Calculated properties

At the DFT (r2SCAN) level, CuPdAs (space group P4/nmm) (fixed RhPdAs cell) shows a ρ × λ parallel to the c axis of 11.23 10⁻¹⁶ Ω m².

According to DFT (PBEsol), Ta$_{3}$Ti$_{2}$ (space group I4/mmm) has a mean atomic volume of 17 A^3/atom.

At the MS2 level, Mg$_{2}$NiCu (space group Fm$\bar{3}$m) shows a mean atomic volume of 14 A^3/atom.

According to DFT (r2SCAN), LaSeS (space group Cm) has a frequency of the highest optical mode at Γ in the computed cell of 399.4 cm^-1 and a mixing energy relative to LaSe$_{2}$ and LaS$_{2}$ in the Immm structure of 15.41 meV atom⁻¹.

At the HISS level, TaRuAgNi (space group Pmmm) shows a computed bandgap energy of 0.0 eV.

At the PET-OMat-S (machine-learned potential) level, Sm$_{2}$ZnIn (space group P4/mmm) (remark: without LO-TO splitting) shows a highest Γ-point phonon frequency of 113 cm^-1.

At the PET-MAD-S 1.6 (machine-learned potential) level, BaTi$_{2}$O$_{5}$ (barium dititanate) (space group Pmmn) shows a wavenumber of the lowest-lying optical phonon at the Brillouin zone centre (negative if imaginary) of 67.50 cm^-1.

According to r2SCAN+SOC, CaZn (space group Cmcm) has a mean atomic volume of 26 A^3/atom.

At the MACE-MPA-0 (machine-learned potential) level, YLaCu (space group Cmcm) (remark: doubtful: it relaxed to a cell whose proportions differ from the given one's by over 8%) shows an enthalpy of formation of -0.1 eV per atom.

At the DFT (PBEsol) level, ordered Hf$_{0.25}$Zr$_{0.75}$C (space group Pm$\bar{3}$m) shows an electronic DOS in a window of about ±0.4 eV centered on the Fermi energy of 0.155 states/eV per atom, a modulus of rigidity (Hill average) of 175.9 GPa, a Hill-averaged Young's modulus of 424.6 GPa, a frequency of the highest optical mode at Γ in the computed cell of 554.2 cm^-1, a mixing energy relative to ZrC and HfC in the Fm$\bar{3}$m structure of 3.411 meV atom⁻¹ and a Poisson's ratio (Voigt–Reuss–Hill average) of 0.207.

According to DFT (r2SCAN), ZnBeSe$_{2}$ (space group I$\bar{4}$2d) (shear strain of +4.5% between the [110] and [001] directions) has a static ε$_{r}$ of 9.

According to PET-OMAD-S (machine-learned potential), Al3NPAs (space group P3m1) has a bulk elastic modulus of 91 GPa.

According to TM, HfAuIn (space group Cmcm) has an electronic DOS in a window of about ±0.2 eV centered on the Fermi energy of 0.391 states/eV per atom and an energy difference ΔE with respect to the F$\bar{4}$3m phase of 26.93 meV atom⁻¹.

According to DFT (r2SCAN), InHHfF$_{6}$ (space group P1) (remark: doubtful: it includes the strain energy of another functional's geometry) has an enthalpy of formation of -3.0 eV per atom.

According to DFT (PBEsol), n = 3 Ruddlesden–Popper Sr$_{4}$Ti$_{3}$O$_{10}$ (+1.6% (110) biaxial strain) has a computed min. direct gap of 2.088 eV.

According to DFT (r2SCAN), CoNiGe$_{4}$ (space group R$\bar{3}$m) (remark: without LO-TO splitting) has a highest Γ-point phonon frequency of 246 cm^-1.

According to DFT-LDA, MgPtIn (space group F$\bar{4}$3m) has a bulk elastic modulus of 101 GPa.

According to PET-OMat-S (machine-learned potential), Pt5AlSn (space group P4/mmm) has a wavenumber of the lowest-lying optical phonon at the Brillouin zone centre (negative if imaginary) of 64.65 cm^-1.

According to vdW-DF-cx, BaSi (barium monosilicide) (space group Pnma) has an enthalpy of formation of -0.6 eV per atom. Experiment gives BaSi (Cmcm) a formation enthalpy of -100.2 kJ/mol (powder, Knudsen effusion vapour pressures).

At the PET-MAD-S 1.6 (machine-learned potential) level, Zr$_{5}$W (space group C2/m) (fixed Ta$_{5}$W cell) (remark: without LO-TO splitting) shows a highest Γ-point phonon frequency of 231 cm^-1.

At the vdW-DF3-opt1 level, ordered Sn$_{0.5}$Ge$_{0.5}$ (space group P$\bar{3}$m1) (at 1 GPa) shows an electronic DOS in a window of about ±0.2 eV centered on the Fermi energy of 0.233 states/eV per atom and a Fermi-surface average of v$_{F}$ of 4.529 10⁵ m/s.

At the hybrid DFT (HSE06) level, MoPd$_{3}$ (space group R$\bar{3}$m) shows an enthalpy of formation of -0.1 eV per atom.

According to DFT-LDA, K$_{2}$AlH$_{5}$ (space group P4/mmm) has an enthalpy of formation of -0.4 eV per atom.

According to DFT-LDA, Ga$_{2}$AlBP$_{4}$ (space group Amm2) (-3% uniaxial deformation along [010]) has a computed min. direct gap of 0.829 eV.

According to TASK, La$_{2}$WN$_{4}$ (space group Fddd) (remark: doubtful) has a harmonic mean of the directional hole effective masses of 1.356 m0.

At the DFT (PBEsol) level, Ta$_{5}$Cr (space group C2/m) (+1% uniaxial deformation along [001]) shows an electronic DOS in a window of about ±0.2 eV centered on the Fermi energy of 1.210 states/eV per atom, an energy relative to the unstrained structure of 0.965 meV atom⁻¹ and a uniaxial stress σ (positive in tension) of 1.815 GPa.

At the PET-OMat-S (machine-learned potential) level, ScSb (scandium antimonide) (space group P6$_{3}$/mmc) (at 2 GPa) shows a mean atomic volume of 25 A^3/atom. As measured, ScSb (Fm-3m) at ambient pressure has a volume of 24.87 Å³/atom (diffraction).

At the HSE12 level, Al$_{2}$Cu (space group C2/c) shows a mean atomic volume of 15 A^3/atom. Experimentally, Al2Cu (I4/mcm) has a volume of 14.96 Å³/atom (diffraction).

According to vdW-DF2, In4P2AsSb (space group P3m1) has a mean atomic volume of 32 A^3/atom.

According to PBEsol+DMFT, Na$_{2}$FeBr$_{4}$ (space group Cmmm) has a largest screened d-shell local moment in the paramagnetic phase of 3.893 μ_B and a largest instantaneous d-shell magnetic moment of 3.907 μ_B.

According to DFT (PBEsol), CaHe$_{2}$HfF$_{6}$ (space group Fm$\bar{3}$m) has a bulk elastic modulus of 60 GPa.

According to DFT (PBEsol), Li$_{3}$SbS$_{4}$ (lithium thioantimonate) (space group P$\bar{4}$3m) has a mean atomic volume of 21 A^3/atom.